Simulation summary

crystal & space group & system & functional & remark & result & experimental value \\
\hline
La$_3$SbI$_3$ & I4$_1$32, no. 214 & (210) surface & r2SCAN & - & surface energy 0.44 J/m² & - \\
ZnRuO$_4$ & P2$_1$/c, no. 14 & - & r2SCAN & - & formation energy -1.09 eV per atom & - \\
CdZnGe$_2$P$_4$ & I$\bar{4}$, no. 82 & (100) surface & r2SCAN+rVV10 & - & surface energy 0.95 J/m² & - \\
PrEuPd$_4$ & F$\bar{4}$3m, no. 216 & - & r2SCAN & 4f moments left out & largest atomic moment 6.83 μB; magnetisation 0.71 T; size of the spin polarisation at Fermi level 0.00 %; lead of parallel spins over the best other order 4 meV per magnetic atom & - \\
FeCo$_2$B & Pnma, no. 62 & point defect O$_{i}$ & r2SCAN & - & binding energy of one added O atom -0.15 eV; volume that one added O atom takes up 9.4 Å³; change of the cell's net moment with one O atom added 0.56 μB & - \\
Cu2ZnGeTe4 & I-42m & (110) surface & r2SCAN & - & surface energy 0.41 J/m² & - \\
chalcopyrite ZnGeSb$_2$ & - & (211) surface & r2SCAN & - & surface energy 0.60 J/m² & - \\
K$_2$Fe$_4$O$_7$ & P$\bar{3}$1m, no. 162 & - & r2SCAN+U & - & volume 12.4 Å³ per atom & - \\
Cu2MgSiTe4 & I-42m & (001) surface & r2SCAN & may be polar & surface energy 0.86 J/m² & - \\
TaNb$_2$W$_2$ & Cmcm, no. 63 & - & r2SCAN+rVV10 & - & volume 16.9 Å³ per atom & - \\
β-MoB & Cmcm & - & r2SCAN, Reuss's bound at 300 K & - & Reuss bulk modulus at 300 K by r2SCAN 312.2 GPa & MoB (I41/amd): bulk modulus = 311 GPa (powder, angle-dispersive X-ray diffraction in a diamond anvil cell) \\
ZrNi$_4$In & F$\bar{4}$3m, no. 216 & - & r2SCAN & - & formation energy -0.38 eV per atom & - \\
Hf$_3$BN$_2$ & P$\bar{3}$m1, no. 164 & (10$\bar{1}$2) surface & r2SCAN & - & work function 3.11 eV & - \\
Bi$_5$CuS$_8$ & C2, no. 5 & - & the study of doping limits (r2SCAN, against HSE06's band edges) & - & n-type doping limit below the conduction-band bottom -0.06 eV; p-type doping limit above the valence-band top 0.58 eV; higher doping limit 0.58 eV & - \\
SrHfN2 & P4/nmm & - & DD-r2SCANH with spin-orbit coupling & - & excess of the least direct gap over the band gap by DD-r2SCANH 0.00 eV & - \\
TmPdGa$_2$ & Cmcm, no. 63 & (131) surface & r2SCAN & - & surface energy 1.41 J/m² & - \\